DFT results

r²SCAN+D4 predicts that NbO2Cl2 (P-1) has a net magnetization of 0.00 Bohr magnetons per atom.

GGA-PBEsol predicts that RhH (No. 131) has a formation energy from the elements of 0.07 eV atom⁻¹.

r²SCAN predicts that SrNi2As2 (No. 139) has a calculated energy gap of 0.00 eV. Experiment gives SrNi2As2 (I4/mmm) a band gap of 0 eV (a metal, no gap).

r²SCAN+rVV10 predicts that Pb2(CN2)S (No. 166) has a min. optical phonon freq. (Γ point) of 41 cm⁻¹ and a wavenumber of the highest vibrational mode at the Brillouin zone center with TO–LO splitting of 2126 cm⁻¹.

r²SCAN predicts that UO2Br2 (No. 139) (temperature: 600, doping: 20) has a thermoelectric power factor (PF) along the most favorable axis divided by that of an untextured polycrystal, for holes of 1.40.

a calculation of effective masses (r²SCAN on HSE06+D3's structure, without spin-orbit coupling) predicts that WMoTe4 (No. 187) has a hole effective mass in the lightest direction of 0.54 m₀, a largest principal effective mass of holes of 4.23 m₀, an energy separation between the highest and second-highest valence bands at the VBM k-point of 0.22 eV, a smallest vertical gap to the next band up among states near the conduction band edge of 0.51 eV and a minimum splitting between the top two valence bands near the VBM of 0.14 eV.

r²SCAN+rVV10 predicts that NaCu6Se4 (R-3m) has a formation energy from the elements of -0.29 eV atom⁻¹.

PBEsol, for the best-conducting or the mean polarisation predicts that LuOs2Si2 (No. 139) (wavelength: 633, thickness: 10) (remark: above a zero of ε1 at 2.22 eV that is too damped to count) has a lowest plasmon energy for the most conductive or the average polarisation of 20.64 eV.

r²SCAN, averaged at 300 K predicts that CdGe2O5 (No. 2) has an avg. mh* of 5.23 m₀.

GGA-PBEsol predicts that Sc3TlB (Pm-3m) has an Allen–Dynes logarithmic average frequency of 18.9 meV, a defect-free London length λL of 97 nm, a ξ_clean of 32 nm, a spread of SC gap Δ(k) over the FS of 44 % and an electron–phonon coupling constant times mean square phonon energy of 628 meV².

r²SCAN+rVV10 gives ZnInSbTe (No. 160) a ρ of 5.64 g/cc, a formation energy with respect to competing phases of 43 meV per atom and a cohesive energy Ec of 2.73 eV atom⁻¹.

r²SCAN+rVV10 gives Rb2PtH2I2 (Pmm2) a formation energy from the elements of -0.78 eV atom⁻¹.

r²SCAN predicts that Na2BaSnS4 (No. 122) has a highest piezoelectric coupling k² for thickness-longitudinal vibration of 0.1 %, a d33,max of 2.2 pC/N, a maximum longitudinal piezoelectric stress coefficient of 0.08 C m⁻², a largest thin-film transverse piezoelectric coefficient e31,f of 0.11 C m⁻², a g33,max of 22.5 mV m/N and a maximum energy harvesting figure of merit e31,f²/ε of 0.1 GPa.

r²SCAN predicts that BeCN2 (I-4m2) (remark: without LO-TO splitting) has an ω_max(Γ) of 2151 cm⁻¹.

r²SCAN predicts that B2 YbTl has a calculated energy gap of 0.00 eV.

r²SCAN+rVV10, from the Fermi surface gives Ti6C3O4 (C2/m) an average unscreened plasma frequency of 3.87 eV.

r²SCAN+D4 predicts that WS2 (R-3m) has a formation energy from the elements of -0.91 eV atom⁻¹. In the lab, WS2 (C7, P63/mmc) shows a formation enthalpy of -259.4 kJ/mol (298.15 K).

r²SCAN+rVV10 predicts that CsBa2HfS4Cl (No. 140) has an average volume per atom of 30.1 Å³/atom.

r²SCAN predicts that ZrPt3 (I4/mmm) has an average volume per atom of 16.4 Å³/atom. Experimentally, ZrPt3 (Pm-3m) has a volume of 15.88 Å³/atom (diffraction).

r²SCAN+rVV10 predicts that Rb2ThBr6 (No. 14) has a ρ of 4.37 g/cc, a formation energy with respect to competing phases of -42 meV per atom and a cohesive energy Ec of 3.90 eV atom⁻¹.

r²SCAN gives CsAlMo2O8 (No. 164) a net magnetization of 0.00 Bohr magnetons per atom.

r²SCAN predicts that ScZrN2 (No. 166) has a lowest principal plasma energy of 6.32 eV, a fraction of incident solar radiation absorbed by a flat surface of 30 %, a localized surface plasmon resonance quality factor −ε1/ε2 at 633 nm of 4.09, a spectral reflectance at 633 nm of 83 %, a difference in %R between polarizations (λ = 633 nm) of 13 points and a principal plasma energy ratio ħω_p,mid/ħω_p,max of 1.

HSE06, of the electrons alone, at long wavelengths predicts that cubic Sr2Si (No. 225) has a linear birefringence of 0.000 and a RI of 3.000.

PET-MAD, anharmonic (SCPH), static frequency at 300 K, on a structure that the potential relaxed and DFT didn't predicts that RbMgSb (No. 194) (temperature: 300) has a static frequency of the lowest Γ-point optical phonon at room temperature from SCPH with a machine-learned potential of 43 cm⁻¹.

r²SCAN gives Nb3AuB4 (No. 47) a formation energy from the elements of -0.65 eV atom⁻¹.

r²SCAN predicts that Rb3Sn2F7 (No. 42) has a net magnetization of 0.00 Bohr magnetons per atom.

GGA-PBEsol gives Li2BiSe2Br (No. 164) an average volume per atom of 22.6 Å³/atom.

r²SCAN+rVV10 with independent particles and HSE06's gap, at 589 nm predicts that CuGaCl4 (No. 112) has a birefringence Δn at 589 nm for a photon energy below the direct gap of 0.028 and a real part of the refractive index at 589 nm (provided the direct gap exceeds the photon energy) of 1.84.

HSE gives YPO4 (No. 63) a calculated minimum direct energy gap of 7.83 eV. Measurements on YPO4 (I41/amd) find a band gap of 8.1 eV.

r²SCAN, of the electrons alone, at long wavelengths predicts that Ba(ClO2)2 (No. 44) has a RI of 1.657 and a linear birefringence of 0.270.

HSE gives LiTbTe2 (No. 141) (remark: 4f levels left out) a calculated energy gap of 1.48 eV.

HSE06+D3 predicts that BiBr3 (No. 14) has a net magnetization of 0.00 Bohr magnetons per atom.